Experiment gives SiAs2 (Pbam) a formation enthalpy of -11.1 kJ/mol (298 K, direct synthesis drop calorimetry). pyrite-type SiAs₂ (Pa3̄) was studied in PBE+D3, where its formation energy equals 0.0 eV per atom.